Calculated properties

| Formula | Space group | System | Method | Remark | Result | measured |
|---|---|---|---|---|---|---|
| BaPbSn2F8 | - | sheet, +3% biaxial strain in its plane | PBE+D3(BJ) | - | calculated VBM–CBM gap 4.36 eV | - |
| K2SnBr6 | No. 128 | - | r2SCAN | - | hole effective mass (harmonic mean over directions) 1.257 m0 | - |
| Pd3Ni5Si8 | No. 8 | +3% uniaxial strain along [001], other dimensions held | PBEsol | - | density of electronic states g(E) within roughly 0.4 eV on either side of the Fermi level 0.319 states/eV per atom | - |
| BaSrSi4 | P2/m | +0.75% biaxial strain in the (010) plane | PBEsol | - | density of electronic states g(E) within roughly 0.2 eV on either side of the Fermi level 0.273 states/eV per atom; energy relative to the unstrained structure 0.814 meV atom⁻¹; average in-plane stress (σxx + σyy)/2 (tensile > 0) 0.818 GPa | - |
| CdSnGe2O7 | C2 | +2% uniaxial strain along [100] | r2SCAN | - | electron effective mass 0.26 m0 | - |
| InGaAlP3 | No. 156 | - | PET-OMat-S (machine-learned potential) | - | formation energy -0.40 eV atom⁻¹ | - |
| V2O5 | No. 63 | - | PBE+D3(BJ) | - | volume per atom 14.4 Å³/atom | V2O5 (Pmmn): volume = 12.80 Å³/atom (292 K, diffraction) |
| Ba | No. 225 | - | PBEsol | - | crystal density 3.878 g/cm^3; mean nearest-neighbor separation 4.365 Å; a-axis lattice constant 6.173 Å; minimum Ba–neighbor distance d_min 4.365 Å | Ba (bcc, Im-3m): density = 3594 kg/m³ |
| H2CdTiO4 | No. 6 | - | PBE | doubtful: it includes the strain energy of another functional's geometry | formation energy -1.76 eV atom⁻¹ | - |
| TaWSSe3 | No. 156 | -4.5% uniaxial strain along [11-20] | PBE+D3(BJ) | - | density of electronic states g(E) within roughly 0.2 eV on either side of the Fermi level 0.493 states/eV per atom; energy relative to the unstrained structure 24.14 meV atom⁻¹; uniaxial stress (tension positive) -8.198 GPa | - |
| Al3B5As8 | Cm | +2% biaxial strain in the (010) plane | vdW-DF | - | density of electronic states g(E) within roughly 0.4 eV on either side of the Fermi level 0.106 states/eV per atom | - |
| Mg2HfTiO6 | No. 107 | - | RPBE | doubtful | hole effective mass (harmonic mean over directions) 2.248 m0 | - |
| Ruddlesden-Popper Ba2ZrS4 | - | - | PBEsol | without LO-TO splitting | highest phonon wavenumber at q = 0 (without LO–TO splitting) 367 cm^-1 | - |
| MoS2 | - | sheet, -2% biaxial strain in its plane | PBEsol | - | energy relative to the unstrained structure 11.52 meV atom⁻¹; average in-plane stress σ2D (+ tensile, − compressive) -3.110 N/m | - |
| AlBNP | Cm | - | PBEsol | - | a-axis lattice constant 12.34 Å; cell length b 3.074 Å; c 5.069 Å; crystal density 2.906 g/cm^3; mean nearest-neighbor separation 1.788 Å; conventional unit-cell parameter β 100.2 deg | - |
| LaFeO3 | No. 221 | - | revTPSS | - | density of electronic states g(E) within roughly 0.2 eV on either side of the Fermi level 0.482 states/eV per atom; DOS spin polarization near EF -64.13 %; largest single-site spin moment (m_max) 2.438 μB | LaFeO3 (Pnma): ordered moment = 4.6 μB (for Fe) |
| SnPtS4 | No. 10 | - | SevenNet-l3i5+D3(BJ) (machine-learned potential) | - | bulk modulus 43 GPa | - |
| Zr2Fe3Ga | No. 194 | +2.4% biaxial strain in the (10-10) plane, other dimensions held | PBEsol | - | magnetic moment per atom 0.61 Bohr magnetons per atom | - |
| NbMn2Al | No. 225 | on the lattice of VMn2Al | PBEsol | - | density of electronic states g(E) within roughly 0.2 eV on either side of the Fermi level 0.762 states/eV per atom; ⟨vF⟩ 2.653 10⁵ m/s; DOS spin polarization near EF -73.63 %; largest single-site spin moment (m_max) 1.062 μB | - |
| simple cubic Sb | - | started as Pm-3m | PBEsol+D3(BJ) | - | volume per atom 27.3 Å³/atom | volume = 31.55 Å³/atom (diffraction) |
| 2H-WSSe | No. 186 | +2% biaxial strain in the (0001) plane | rev-vdW-DF2 | - | energy relative to the unstrained structure 11.56 meV atom⁻¹; average in-plane stress (σxx + σyy)/2 (tensile > 0) 4.778 GPa | - |
| WMoAl10 | No. 149 | +2% biaxial strain in the (0001) plane | PBEsol | - | a-axis lattice constant 4.980 Å; c 8.761 Å; crystal density 4.851 g/cm^3; mean nearest-neighbor separation 2.742 Å; smallest first-neighbour distance of tungsten 2.741 Å; maximum first-shell W–neighbour separation r_max 2.875 Å | - |
| Hg6SSe2Te3 | No. 156 | - | PET-OMat-S (machine-learned potential) | - | isotropic shear modulus μ (Hill approximation) 13.29 GPa; modulus of elasticity (Hill average) 35.51 GPa; elastic stiffness c11 57.79 GPa; elastic stiffness c12 25.69 GPa; elastic stiffness c13 23.10 GPa; elastic stiffness c33 64.79 GPa | - |
| NaSi2N3 | No. 36 | - | LDA | - | volume per atom 10.3 Å³/atom | volume = 10.59 Å³/atom (293 K, diffraction) |